Q: What does r²SCAN give for CsK2AsO4 (I-42m) (at 10 GPa)?
A: The computed band gap is 5.0 eV.

Q: What does r2SCAN+D3(BJ) give for HgAlSCl (P3m1) (remark: without LO-TO splitting)?
A: The highest-frequency Γ mode without LO–TO splitting is 598 cm-1.

Task: estimate the PBEsol result for LaNi₂Al₃ (P6/mmm).
Answer: mean atomic volume 17 Å3/atom
Experimentally, LaNi2Al3 (Cmcm) has a volume of 17.06 Å³/atom (diffraction).

Q: What does r²SCAN give for Na₂YBiTe₃Se (Pm) (+2% biaxial strain in the (010) plane)?
A: The E_strain is 4.646 meV per atom and the direction-averaged in-plane stress σ_ip (positive for tension) is 1.157 GPa.

Q: What does HSE06 give for Ca6S5 (C2/m)?
A: The computed band gap is 0.9 eV.

Q: What does r²SCAN give for MnCuF₆ (R3̄) (on the lattice of MnAgF6) (remark: without LO-TO splitting)?
A: The highest-frequency Γ mode without LO–TO splitting is 588 cm-1.

Q: What does r2SCAN+D3(BJ) give for LuYO₃ (P2/m)?
A: The ε_∞ (isotropic average) is 4.170 and the zero-frequency electronic refractive index (directional average) is 2.042.

Task: estimate the PBEsol result for Ag₃Sc₂InSe₆ (C2/m).
Answer: E_form -0.7 eV per atom